Q: What does DFT-PBE give for Cu3Au-type CrPt<sub>3</sub>?
A: The atomic volume is 15 A^3/atom.
In the lab, it shows a volume of 14.52 Å³/atom (diffraction).

Q: What does BEEF-vdW give for tetragonal BaTiO<sub>3</sub>?
A: The atomic volume is 14 A^3/atom.
Experiment gives it a volume of 12.81 Å³/atom (298 K, diffraction).

Task: estimate the PBE0 result for TiBr<sub>4</sub> in No. 205.
Answer: atomic volume 48 A^3/atom
Experiment gives it a volume of 35.67 Å³/atom (diffraction).

Task: estimate the rVV10 result for Ni<sub>2</sub>SiO<sub>4</sub> spinel.
Answer: atomic volume 10 A^3/atom
In the lab, it shows a volume of 9.30 Å³/atom (293 K, diffraction).

Q: What does vdW-DF2 give for La<sub>2</sub>Zr<sub>2</sub>O<sub>7</sub> in No. 227?
A: The atomic volume is 15 A^3/atom.
Measurements on La2Zr2O7 (Fd-3m) find a volume of 14.26 Å³/atom (diffraction).

Q: What does BEEF-vdW give for ZrSiS in No. 129?
A: The atomic volume is 17 A^3/atom.
In experiments on it, the volume is 16.86 Å³/atom (diffraction).

Q: What does DFT-HSE06 give for Ti5Ge3 in P63/mcm?
A: The atomic volume is 16 A^3/atom.
Measurements on it find a volume of 16.06 Å³/atom (diffraction).

Q: What does BEEF-vdW give for atokite (Pd<sub>3</sub>Sn)?
A: The atomic volume is 17 A^3/atom.
In the lab, it shows a volume of 15.61 Å³/atom (diffraction).

Q: What does optB88-vdW give for Nowotny–Juza LiZnP?
A: The atomic volume is 16 A^3/atom.
Measurements on it find a volume of 16.08 Å³/atom (diffraction).

Q: What does vdW-DF-cx give for reedmergnerite (NaSi<sub>3</sub>BO<sub>8</sub>)?
A: The atomic volume is 11 A^3/atom.
In experiments on it, the volume is 11.33 Å³/atom (diffraction).

Task: estimate the DFT-HSE06 result for tetragonal BiOCl.
Answer: atomic volume 20 A^3/atom
When BiOCl (P4/nmm) is measured, the volume is 18.59 Å³/atom (diffraction).

Task: estimate the DFT-r2SCAN result for cubic double perovskite Ba<sub>2</sub>MgWO<sub>6</sub>.
Answer: atomic volume 13 A^3/atom
Measurements on Ba2MgWO6 (Fm-3m) find a volume of 13.35 Å³/atom (diffraction).

Q: What does DFT-PBEsol give for rhombohedral perovskite CsGeI<sub>3</sub>?
A: The atomic volume is 41 A^3/atom.
Measurements on it find a volume of 42.79 Å³/atom (293 K, diffraction).

Q: What does DFT-PBEsol give for PtSe<sub>2</sub> in No. 164?
A: The atomic volume is 20 A^3/atom.
As measured, it has a volume of 20.18 Å³/atom (diffraction).

Q: What does B3LYP give for SbTeI in C2/m (remark: it relaxed far from the starting structure)?
A: The atomic volume is 59 A^3/atom.
Experimentally, it has a volume of 34.63 Å³/atom (diffraction).

Task: estimate the RPBE result for B33 HfPt in Cmcm.
Answer: atomic volume 19 A^3/atom
Experiment gives HfPt (Pm-3m) a volume of 16.85 Å³/atom (diffraction).

Q: What does BLYP give for Rh<sub>2</sub>TiSn in No. 139?
A: The atomic volume is 17 A^3/atom.

Q: What does DFT-HSE06 give for half-Heusler YPtSb?
A: The atomic volume is 24 A^3/atom.
Experiment gives it a volume of 23.05 Å³/atom (diffraction).

Task: estimate the r²SCAN+D4 result for monoclinic CuO in No. 15.
Answer: atomic volume 11 A^3/atom
Measurements on it find a volume of 10.13 Å³/atom (diffraction).

Task: estimate the DFT-PBEsol result for Lu5Si3 in P63/mcm.
Answer: atomic volume 22 A^3/atom
In experiments on it, the volume is 22.35 Å³/atom (diffraction).

Task: estimate the optB88-vdW result for AlN in F-43m.
Answer: atomic volume 11 A^3/atom
Measurements on AlN (P63mc) find a volume of 10.43 Å³/atom (diffraction).

Q: What does rVV10 give for β-FeB in Pnma?
A: The atomic volume is 8 A^3/atom.
When it is measured, the volume is 8.23 Å³/atom (300 K, diffraction).

Q: What does PBE0 give for antifluorite Be2B in Fm-3m?
A: The atomic volume is 8 A^3/atom.
As measured, Be2B (Fm-3m) has a volume of 8.49 Å³/atom (diffraction).

Task: estimate the B3LYP result for stibnite Sb2S3 in Pnma.
Answer: atomic volume 31 A^3/atom
Experimentally, it has a volume of 24.37 Å³/atom (diffraction).

Q: What does r²SCAN0 give for Cd4As2I3 in Pa-3?
A: The atomic volume is 31 A^3/atom.
As measured, it has a volume of 30.46 Å³/atom (diffraction).

Task: estimate the DFT-PBEsol result for rocksalt NaF.
Answer: atomic volume 12 A^3/atom
Measurements on NaF (Fm-3m) find a volume of 12.44 Å³/atom (303 K, diffraction).

Q: What does DFT (LDA) give for BaMn<sub>2</sub>Sb<sub>2</sub> in No. 139?
A: The atomic volume is 24 A^3/atom.

Task: estimate the DFT-PBEsol result for zinc-blende AlAs in F-43m.
Answer: atomic volume 23 A^3/atom
When it is measured, the volume is 22.67 Å³/atom (diffraction).

Q: What does vdW-DF-cx give for Ba<sub>2</sub>V<sub>4</sub>Te<sub>3</sub>O<sub>18</sub> in No. 15?
A: The atomic volume is 15 A^3/atom.
As measured, it has a volume of 15.09 Å³/atom (293 K, diffraction).

Task: estimate the PBE+U result for Ag3VO4 in C2/c.
Answer: atomic volume 15 A^3/atom
When it is measured, the volume is 14.58 Å³/atom (100 K, diffraction).

Task: estimate the HSEsol result for CaAlSiN<sub>3</sub> in No. 9.
Answer: atomic volume 11 A^3/atom

Q: What does MACE-MPA-0 (a learned potential that was trained on PBE), at its own relaxed structure and not DFT's give for B19 TiPt in Pmma?
A: The atomic volume is 16 A^3/atom.
In the lab, TiPt (Pm-3m) shows a volume of 16.26 Å³/atom (diffraction).